1. Ga₂Au₂Se₃S in Pm, No. 6: r2SCAN+D3(BJ) V/N 24.2 Å³/atom
2. BAl₃SbAs₃ in P3m1, No. 156: PET-OMAD-S (machine-learned potential) bulk modulus 69 GPa
3. Ca2PdSe in R-3m: LMBJ (remark: doubtful) reciprocal of the direction-averaged inverse hole effective mass 1.468 m₀
4. Pb₂GeSn in Pmm2, No. 25, at 4.5 GPa: HSEsol V/N 31.0 Å³/atom
5. NaBrF₂ in P6₃/mmc, No. 194, -1.5% uniaxial strain along [0001]: r²SCAN average transverse strain 0.622 %
6. VTa₂MoC₃ in R3m, No. 160: HSE density of states within about 0.2 eV of the Fermi energy 0.329 states/eV per atom
7. TiV₂S₅Te in P3m1, No. 156: HISS maximum atom-resolved spin moment 1.431 μ_B
8. Ti₂ZrScP₂ in I4mm, No. 107: optB88-vdW enthalpy of formation -1.20 eV atom⁻¹
9. RuScNaH₆ in F-43m, No. 216: DD-RSH-CAM+SOC calculated Eg 4.59 eV
10. Li3Ti3Ir3SnSi2 in Imm2, +2.25% biaxial strain in the (100) plane, other dimensions held: GGA-PBEsol (remark: without LO-TO splitting) top zone-centre optical mode 470 cm⁻¹
11. B1 HfN, -2.4% uniaxial strain along [111]: LDA (VWN) density of states within about 0.2 eV of the Fermi energy 0.296 states/eV per atom, mean magnitude of the group velocity on the Fermi surface 10.91 10⁵ m/s
12. Ti2Ta2N3 in I4/mmm: HSE calculated Eg 0.00 eV
13. TiAsPS₆ in R3, No. 146: MN15-L reciprocal of the direction-averaged inverse hole effective mass 1.417 m₀
14. Ta₂O₅ in Cmmm, No. 65, +1.5% shear strain between [001] and [100]: PBEsol+D3(BJ)-ATM calculated direct band gap 2.756 eV [experiment: unstrained Ta2O5 (Amm2): band gap = 4.0 eV (powder, diffuse reflectance)]
15. ScRbC₂S₄O₂ in P-1, No. 2: r2SCAN+D3(BJ)-ATM (remark: doubtful: it includes the strain energy of another functional's geometry) enthalpy of formation -1.18 eV atom⁻¹
16. Al₂CdO₄ in Pnma, No. 62: GGA-PBEsol electron effective mass m* 0.31 m₀